DFT results

We ran HSE06+D3 on SnS [Pmn21, no. 31] and found that its V/N is 24.7 Å³/atom. Measurements on SnS (Pnma) find a volume of 24.31 Å³/atom (diffraction).
We ran r2SCAN+rVV10 on Li3TiS3Br [Pmm2, no. 25] and found that its V/N is 17.2 Å³/atom.
We ran r2SCAN+rVV10 on Li4CeSn2 [R-3m] and found that its V/N is 22.1 Å³/atom.
When AgCu3Ga6O9 [P21/m, no. 11] is calculated with r2SCAN, the V/N is 11.3 Å³/atom.